r2SCAN+rVV10 fit to orders run on tetragonal chromium thiochloride (I4_1md, No. 109), transition: Curie finished: Curie-Weiss temperature from energy mapping = 354 K, spin-wave bandwidth (total-energy mapping method) = 106 meV, spin-wave stiffness D from energy mapping = 102 meV Å²
HSE06 run on monoclinic GeWO4 (C2/c, No. 15) finished: calculated electronic band gap = 3.77 eV
HSE06 run on orthorhombic germanium(II) fluoride (P2_12_12_1, No. 19) finished: magnetic moment per atom = 0.00 μ_B/atom
r2SCAN run on orthorhombic NaOs2O5Cl2 (Amm2, No. 38) finished: calculated electronic band gap = 0.00 eV
r2SCAN+rVV10 run on Mo2IrB2 (Immm) finished: magnetic moment per atom = 0.00 μ_B/atom
r2SCAN+D3 run on HfS3 (P21/m) finished: calculated electronic band gap = 1.44 eV [experiment: band gap 2.45 eV (monoclinic P2_1/m, single crystal, UV-VIS absorption)]
r2SCAN run on rhombohedral GaTiO3I (R-3, No. 148) finished: V/N = 21.4 Å^3/atom
r2SCAN run on hexagonal Y5Pt3 (P6_3/mcm, No. 193) finished: ΔH_f = -1.05 eV/atom